Calculated properties

- AmO2 (space group Fm-3m): LDA+U volume 12.7 Å³ per atom; vs experiment: volume = 12.95 Å³/atom (diffraction)
- RuRh4Ni5 (space group P3m1), +0.75% biaxial strain in the (0001) plane: PBEsol magnetic moment 0.38 μB per atom
- Ag2Al (space group Pmmn), -1.5% biaxial strain in the (001) plane: PBEsol density of states within about 0.2 eV of the Fermi level 0.315 states/eV per atom, energy relative to the unstrained cell 3.510 meV/atom, mean in-plane stress, positive in tension -2.483 GPa
- MnFe₄Al₃ (space group P4/mmm, no. 123), +2% uniaxial strain along [001]: HISS (remark: doubtful: it relaxed to a cell whose proportions differ from the given one's by over 8%) magnetic moment 1.92 μB per atom
- Ba₂PdCu₃Ga₄ (space group P-4m2, no. 115): PET-OMat-S (machine-learned potential) (remark: doubtful: it relaxed to a cell whose proportions differ from the given one's by over 8%) formation energy -0.32 eV per atom
- ordered Sn₀.₅Ge₀.₅Se₀.₅Te₀.₅ (space group R3m, no. 160), +3% uniaxial strain along [0001]: rVV10 volume 29.7 Å³ per atom
- AlHf₂NbO₈ (space group I-4m2, no. 119), -1.6% biaxial strain in the (001) plane: HSE06 calculated smallest direct gap 4.074 eV, median energy of the optical transitions 10.38 eV, energy relative to the unstrained cell 8.058 meV/atom, mean in-plane stress, positive in tension -6.545 GPa
- Ir₈Ni (space group I4/mmm, no. 139), -0.75% uniaxial strain along [100]: r²SCAN+rVV10 density of states within about 0.2 eV of the Fermi level 1.036 states/eV per atom
- CFN (space group Imm2), at 1 GPa: r²SCAN+D3(BJ) electron effective mass 0.77 electron masses
- Co4SSe2Te (space group C222): PBEsol formation energy -0.18 eV per atom
- δ′-Ti₂N (space group I4₁/amd, no. 141), +0.75% biaxial strain in the (110) plane: PBEsol volume 12.4 Å³ per atom; vs experiment: unstrained Ti2N (I41/amd): volume = 12.58 Å³/atom (diffraction)
- UPtGa5 (space group P4/mmm): HSE06 spin polarisation near the Fermi level -6.37 %